Calculated properties

AgSbS2 in P2/c, (001) surface, 10.8 Å film
functional: r2SCAN
computed bandgap energy: 1.60 eV
experiment: bulk AgSbS2 (phase not stated): band gap 1.73 eV

SnPo(110) surface in F-43m, film 10.2 angstroms in thickness
functional: HSE12
computed bandgap energy: 1.10 eV

Ta2AuAl in P4mm
functional: TASK
computed bandgap energy: 0.00 eV

BeHg4S5 in I-4
functional: GW (G0W0@PBEsol)
computed bandgap energy: 0.75 eV

Nb2RuSi2(100) surface in P4/mbm, film 12.1 angstroms in thickness
functional: rev-vdW-DF2
computed bandgap energy: 0.00 eV

Al3In5O12 in Imm2
functional: HSEsol
computed bandgap energy: 2.62 eV

GdVO4 in I41/a
functional: HSE06
computed bandgap energy: 4.39 eV

Mg4In3Ga2(110) surface in C2/m, film 8.0 angstroms in thickness
functional: HSE06
computed bandgap energy: 0.00 eV

full-Heusler TiRu2Si
functional: HSE06
computed bandgap energy: 0.75 eV
experiment: band gap 0.24 eV (polycrystal)

Bi5SbSe3Te6 in Cm, two-dimensional (2D) nanosheet, 1-layer slab
functional: HSE12
computed bandgap energy: 1.38 eV

TiCoAl in I4mm, (100) surface, 8.5 Å film
functional: BEEF-vdW
computed bandgap energy: 0.00 eV

CuHgSI in Pna21, (010) surface, 4.2 Å film
functional: r2SCAN
computed bandgap energy: 1.93 eV

Ag2AuGaF6 in C2/m, (010) surface, 12.8 Å film
functional: HISS
computed bandgap energy: 3.97 eV

In3AlGaPAs4 in C2
functional: HSE12
computed bandgap energy: 1.39 eV

Ti4VGe3(101) surface in I4/mcm, film 11.1 angstroms in thickness
functional: HSE12s
computed bandgap energy: 0.00 eV

Ta2WGe6(001) surface in C222, film 13.4 angstroms in thickness
functional: HSE06
computed bandgap energy: 0.00 eV

Cd2SeTe in I-42d, (110) surface, 4.4 Å film
functional: r2SCAN
computed bandgap energy: 2.32 eV

PtCo3Al4 in Im-3m
functional: HSE12s
computed bandgap energy: 0.00 eV

Ta2VMo3 in P4/mmm
functional: PBEsol
computed bandgap energy: 0.00 eV

magnesium hexafluorostannate(11-20) surface in R-3, film 5.3 angstroms in thickness
functional: HSE12
remark: doubtful: the cells may differ in a second way, such as a distortion that only some of them made, so their differences needn't come from the stated change
computed bandgap energy: 8.27 eV

TaW6(10-10) surface in R-3, film 10.3 angstroms in thickness
functional: BEEF-vdW
computed bandgap energy: 0.00 eV

BaAgZn2(11-20) surface in R-3m, film 6.7 angstroms in thickness
functional: HSE06
computed bandgap energy: 0.00 eV

Bi3SeS3 in P21/m, (010) surface, 7.7 Å film
functional: HSE06
computed bandgap energy: 0.91 eV

CaIrNiP2(100) surface in I-4m2, film 7.9 angstroms in thickness
functional: TM
computed bandgap energy: 0.00 eV